Computed values

* Ba2PdAuP2 (P-6m2, no. 187), under an applied pressure of 6 GPa: PBEsol (remark: doubtful: the average over energy may be far from the value at the Fermi level itself, and can even change the other way) D(E) averaged from about 0.2 eV below to about 0.2 eV above E_F 0.233 states/eV per atom
* Cs2Mg2Si2O7 (P-31m, no. 162): r2SCAN ρ 4.770 g cm⁻³, average distance from each atom to its closest neighbor 1.941 Å, cell length a 5.348 Å, c-axis length 6.783 Å, average nearest-neighbor distance at the 20-coordinate Cs site 3.212 Å
* pyrite-type tin dioxide: SCAN atomic volume 11.0 Å3/atom [experiment: SnO2 (P42/mnm): volume = 11.91 Å³/atom (diffraction)]
* Ga2SnSi3O11 (P1, no. 1): SevenNet-l3i5+D3(BJ) (machine-learned potential) bulk elastic modulus 47 GPa
* delafossite silver aluminate (R-3m, no. 166), under biaxial strain of +0.8% in the (0001) plane: rVV10 atomic volume 11.6 Å3/atom [experiment: unstrained AgAlO2 (P63/mmc): volume = 11.09 Å³/atom (diffraction)]
* Sr2HfZrO6 (I4/m, no. 87): LDA directionally averaged hole effective mass (harmonic mean) 2.387 mₑ
* thallium hexafluoroantimonate (TlSbF6) (C2/m, no. 12), under biaxial strain of -0.5% in the (001) plane: PBEsol frequency of the lowest Γ-point optical mode (negative values denote imaginary frequencies) 24.39 cm-1, average high-frequency dielectric constant 2.269, isotropically averaged refractive index n(λ → ∞) 1.506
* ZrTi3Si4 (Cm, no. 8), under uniaxial strain of +2% in the [100] direction: r2SCAN frequency of the lowest Γ-point optical mode (negative values denote imaginary frequencies) 165.3 cm-1